First-principles data

Calculations on RbNaF₂ (#166) with PBE yield a static permittivity of 7.6.

With RPBE, we obtain for In2Ga2SeTe3 (Fmm2) (+1.5% biaxial strain in the (100) plane) a mean electron mass of 0.19 m_e.

With PET-OMAD-S+D3(BJ) (machine-learned potential), we obtain for WSSe (#187) (P = 3 GPa) a volume of 17.0 Å³/atom.

Calculations on Fe5CoPtNi (P4/mmm) with PBEsol yield an energy of formation of -0.02 eV/atom.

With GFN1-xTB (tight binding), we obtain for WTi₃CN₃ (#156) ([112̄0] axis strained uniaxially by +1%) an energy relative to the unstrained cell of 1.386 meV/atom and a uniaxial stress, positive in tension of 4.074 GPa.

Calculations on K2TaSbO6 (P4/mmm) (+2% uniaxial strain along [110]) with PBEsol yield an energy relative to the unstrained cell of 4.153 meV/atom and a uniaxial stress, positive in tension of 5.458 GPa.

Calculations on Al₃P₂As (#156) with PBEsol+D3 (remark: without LO-TO splitting) yield a top optical phonon of 442 cm-1.

With PBEsol, we obtain for Sc₂AlGaSiO₈ (#8) (biaxial ε∥ = +1%, (010) plane) a longest distance from Sc to its first shell of neighbours of 2.074 Å and a strain normal to the (010) plane of -0.519 %.

With r2SCAN+rVV10, we obtain for LaOs₃Sn₂ (#191) (remark: doubtful: it includes the strain energy of another functional's geometry) an energy of formation of 0.11 eV/atom.

With GLLB-SC, we obtain for ScGaO₃ (#161) a calculated band gap of 6.04 eV.

Calculations on CoNi₂Si₆ (#139) (P = 3 GPa) with PBE yield a density of states within about 0.2 eV of the Fermi level of 0.142 states/eV per atom.

With rSCAN, we obtain for Co2NiAl (I4/mmm) (remark: doubtful: it includes the strain energy of another functional's geometry) an energy of formation of -0.22 eV/atom.

Calculations on WMn (#65) with PBE yield a density of states within about 0.2 eV of the Fermi level of 0.772 states/eV per atom, a mean Fermi velocity of 4.944 10⁵ m/s, a spin polarisation near the Fermi level of 35.42 % and a largest spin moment on one atom of 1.664 μB.

With PBE, we obtain for ZnCu₂ (#139) (biaxial ε∥ = -1%, (001) plane) a lattice constant a of 2.909 Å, a lattice constant c of 8.992 Å, a density of 8.402 g/cm³, a mean distance to the nearest neighbour of 2.536 Å, a shortest distance from Zn to its first shell of neighbours of 2.554 Å and a longest distance from Zn to its first shell of neighbours of 2.554 Å.

With r2SCAN, we obtain for Cu (copper) a volume of 11.5 Å³/atom. Measurements on it find a volume of 11.81 Å³/atom (diffraction).

With LDA, we obtain for Pb₂TiSnO₆ (#87) (remark: without LO-TO splitting) a top optical phonon of 786 cm-1.